Computed values

[HSE] titanium diselenide, two-dimensional crystal, bilayer, 180° twist, Se on top of Se: calculated band gap = 1.18 eV
[GGA-PBEsol] rhombohedral MnFeC2O6 (space group R-3, rhombohedral), (1+1) SL (remark: not the ground state): calculated band gap = 0.00 eV
[HSE] molybdenum ditelluride, two-dimensional crystal, two monolayers in the same orientation, tellurium above tellurium: calculated band gap = 1.59 eV
[LDA] PdNiTe2Se2 (space group P2), 2 + 2 superlattice: calculated band gap = 0.00 eV
[HSE06@PBE] rhombohedral tungsten sulfoselenide (space group R3m, rhombohedral), (1+1) SL: calculated band gap = 1.28 eV; vs experimental value: WSeS (R3m): optical gap 1.84 eV (film, 1 layer, photoluminescence band centre)
[LDA] tin(IV) sulfide, two-dimensional crystal: calculated band gap = 1.47 eV
[LAK] monoclinic Pd4SnPbGe2 (space group P21, monoclinic), (2+2) SL: calculated band gap = 0.00 eV
[HSE] MoSSe, sheet, two layers, parallel, Se over Mo: calculated band gap = 1.31 eV
[LDA] rhombohedral AuBiPCl (space group R3m, rhombohedral): calculated band gap = 0.00 eV
[HSE06@PBE] HfZrCl8 (space group P-1), 2 + 2 superlattice: calculated band gap = 5.22 eV
[PBE+D3(BJ)] Sb2Se3, sheet, two layers, parallel, Se over a deeper Se: calculated band gap = 0.27 eV
[HSE06@PBE] Sb2SeTe2, two-dimensional crystal, two monolayers in the same orientation, tellurium above tellurium: calculated band gap = 0.61 eV
[PBEsol+D3] rhombohedral ordered Hg0.5Zn0.5S (space group R3m, rhombohedral): calculated band gap = 0.57 eV
[GGA-PBE] rhombohedral trinickel diselenide: calculated band gap = 0.00 eV
[PBE+D3(BJ)] Zn2PBr, sheet, two layers, turned 180°, Br over P: calculated band gap = 0.16 eV
[HSEsol] GeSb2Se4, two-dimensional crystal: calculated band gap = 0.37 eV
[GGA-PBE] orthorhombic Ti2MoWCN (space group Pmm2, orthorhombic), (2+2) SL: calculated band gap = 0.00 eV
[HSE06@PBE] orthorhombic Cd3STe2 (space group Imm2, orthorhombic): calculated band gap = 1.29 eV
[HSE] Bi2Te3, sheet, two layers, turned 180°, Te over Te: calculated band gap = 1.22 eV
[GGA-PBE] orthorhombic Li2HfV (space group Pmmm, orthorhombic): calculated band gap = 0.00 eV
[PBE0@PBE] monoclinic ordered Mg0.5Cd0.5O (space group Cm, monoclinic): calculated band gap = 3.08 eV
[HSE06@PBE] tetragonal ordered MgTe0.5Se0.5 (space group P4/mmm, tetragonal), (1+1) SL: calculated band gap = 1.42 eV
[HSE06@PBE] Y2TaNbO8 (space group P-4m2), 1 + 1 superlattice: calculated band gap = 3.77 eV
[HSE06@PBE] monoclinic ordered Hf0.5Zr0.5Ge0.5Si0.5O4 (space group P2, monoclinic), (2+2) SL: calculated band gap = 6.31 eV